Within r²SCAN, Pt (Fm-3m) (+1% biaxial strain in the (110) plane) is found to have an electron-phonon coupling constant λ of 0.709 and an electrons' mean free path at 300 K of 4.964 nm. Measurements on unstrained Pt (Fm-3m) find an electron–phonon coupling constant of 0.6 (empirical, from tunnelling, Tc and specific heat).
AlN (P4₂/mnm) (under biaxial strain of +1% in the (110) plane) was studied in LDA, where its volume equals 11 Å³ per atom. Experimentally, unstrained AlN (P63mc) has a volume of 10.43 Å³/atom (diffraction).
Nb₃Co₂Cu (P3̄m1) was studied in r²SCAN, where its volume equals 14 Å³ per atom.
Within SCAN, ZrTaNb₂ (Fm3̄m) is found to have a density of states within about 0.2 eV of the Fermi level of 1.577 states/eV per atom and a mean Fermi velocity of 4.601 10⁵ m/s.